Calculated properties

RbAsF6 (space group R-3, rhombohedral), -1.6% axial strain in the [0001] direction by PBE+D3 (remark: doubtful: this method may have relaxed the cell to another structure than the given one) -> orientationally averaged effective hole mass (harmonic average) 4.133 m0, strain energy 0.448 meV atom⁻¹, tension-positive uniaxial stress -0.541 GPa
ordered Zr0.5Ti1.5Te2P, 2D sheet, in-plane εxx = εyy = +4.5% by GGA-PBE -> work function 5.15 eV
ordered VTa0.5Nb0.5O4 (space group Imm2, orthorhombic), -2.4% axial strain in the [010] direction by PET-OMat-S (machine-learned potential) -> average volume per atom 11.4 Å^3/atom
GeSi5C2 (space group Pmm2), -0.5% biaxial strain in the (001) plane by GFN1-xTB (tight binding) -> average volume per atom 16.0 Å^3/atom
TiN, +1% (001) biaxial strain by GGA-PBEsol -> lowest optical phonon frequency at Γ (imaginary shown as negative) 503.5 cm^-1
HfVSe2Te2, 2D sheet, constrained to the HfTaSe2Te2 lattice by GGA-PBE -> net magnetization 0.24 μB/atom
PbSi3CGe3 (space group R3m, rhombohedral) by PET-OMat-S (machine-learned potential) -> shear modulus (VRH average) 29.40 GPa, Hill-averaged Young's modulus 77.79 GPa, elastic stiffness coefficient c11 117.9 GPa, elastic stiffness coefficient c12 61.14 GPa, elastic stiffness coefficient c13 46.05 GPa, elastic stiffness coefficient c33 117.8 GPa
ordered Hf0.25Zr0.375Ti0.375N (space group P2/m, monoclinic) by SevenNet-l3i5 (machine-learned potential) -> bulk modulus B0 251 GPa
ScBi2AlO6 (space group R3, rhombohedral), +3% (0001) biaxial strain, out-of-plane dimension fixed by AM05 -> conduction-band effective mass 0.52 m0
KCl by GGA-PBE -> shear modulus (VRH average) 9.25 GPa, Hill-averaged Young's modulus 23.34 GPa, elastic stiffness coefficient c11 36.29 GPa, elastic stiffness coefficient c12 6.32 GPa, elastic stiffness coefficient c44 6.63 GPa [lab value: shear modulus = 9.4 GPa (sylvite, single crystal, 298 K), Young's modulus = 24 GPa (298 K, forged single crystal), C11 = 39.8 GPa (rock-salt, single crystal, 293 K), C12 = 6.6 GPa (single crystal, 300 K), C44 = 6.31 GPa (NaCl type, single crystal, 298 K, adiabatic)]
Ti2I3Br3 (space group Pm), on the lattice of Zr2I3Br3 by PBE+D3(BJ) -> near-Fermi-level density of states (DOS, window half-width ≈ 0.2 eV) 0.848 states/eV per atom, spin polarization near the Fermi level 77.74 %, largest atomic spin magnetic moment 0.406 μ_B
SnSiC2 (space group P63mc), +1.5% uniaxial strain along [11-20], other dimensions held by HSE06@PBE -> calculated smallest valence-to-conduction band gap at the same k-point 3.296 eV